[HSE06] CdCaRb₂F₆ (space group Fm-3m), Caᵢ (q = 0) defect, 40-atom cell: computed widest gap near the Fermi level = 5.879 eV, computed gap between filled and empty levels = 0.519 eV, net spin moment of the cell = 0.000 μB, largest spin moment on one atom = 0.000 μB
[HSE06] CdSr₂AsSb (space group Cmc2₁), Si_Sb defect, 1 in 6: computed widest gap near the Fermi level = 0.659 eV, computed gap between filled and empty levels = 0.000 eV
[mBEEF] YLi₂O₆I (space group R-3): computed widest gap near the Fermi level = 3.551 eV, computed gap between filled and empty levels = 3.551 eV
[HSE06] Zn₃S₂Se (space group Pm), In_Zn defect (site 4 of 6), 1 in 12: computed widest gap near the Fermi level = 2.010 eV, computed gap between filled and empty levels = 0.000 eV
[HSE06] Y₂CaSe₄ (space group Imma), Bi_Se defect (4-fold site), 1 in 32: computed widest gap near the Fermi level = 0.956 eV, computed gap between filled and empty levels = 0.956 eV, net spin moment of the cell = 1 μB, largest spin moment on one atom = 0.339 μB
[HSE06] wurtzite GaAs (space group P6₃mc), Ni_Ga defect, 1 in 18 (remark: doubtful: the moment doesn't fit the electron count, so bands are partly filled on this k-mesh): computed widest gap near the Fermi level = 0.442 eV, computed gap between filled and empty levels = 0.000 eV, net spin moment of the cell = 2.25 μB, largest spin moment on one atom = 1.284 μB; vs experimental value: undoped GaAs (F-43m): band gap 1.42 eV (300 K)
[r2SCAN+rVV10] VCuRb₂S₄ (space group Fddd), Ti_V defect, 1 in 4: computed widest gap near the Fermi level = 1.312 eV, computed gap between filled and empty levels = 0.000 eV
[mBEEF] Y₂K₄Sb₂Se₇I (space group Cm), close pair: computed widest gap near the Fermi level = 1.358 eV, computed gap between filled and empty levels = 1.358 eV
[r2SCAN] post-perovskite MgGeO₃, Fe_Ge defect, 8.33% Fe (remark: doubtful): computed widest gap near the Fermi level = 1.362 eV; vs experimental value: undoped MgGeO3 (Pbca): optical gap 5.68 eV (polycrystal, 295 K, diffuse reflectance)
[DD-r2SCANH] SnTl₂MgTe₄ (space group I-42m): computed widest gap near the Fermi level = 1.368 eV, computed gap between filled and empty levels = 1.368 eV
[BLYP] perovskite ZnGeO₃ (space group Pnma), Ti_Ge defect, 25% Ti: computed widest gap near the Fermi level = 2.691 eV, computed gap between filled and empty levels = 2.691 eV
[HSE12] NiF₄ (space group P-1), O_F defect (3-fold site), 1 in 28 (remark: doubtful): computed widest gap near the Fermi level = 3.698 eV
[r2SCAN+rVV10] MnCa₂I₆, Ag_Mn defect in a sheet, 1 in 4: computed widest gap near the Fermi level = 2.944 eV
[DD-RSH-CAM] BaO (space group P4₂/mnm): computed widest gap near the Fermi level = 4.391 eV, computed gap between filled and empty levels = 4.391 eV; vs experimental value: BaO (Fm-3m): band gap 3.8 eV
[DD-RSH-CAM] RhRb₃F₆ (space group P-1), V_F (q = 0) defect (site 1 of 3), 30-atom cell: computed widest gap near the Fermi level = 7.617 eV, computed gap between filled and empty levels = 7.617 eV, net spin moment of the cell = 1 μB, largest spin moment on one atom = 0.718 μB
[HSE06] Si₈Ge₃Sn₅ (space group P1), As_Sn defect (next to 1 Ge and 3 Si), 1 in 10: computed widest gap near the Fermi level = 0.431 eV, computed gap between filled and empty levels = 0.000 eV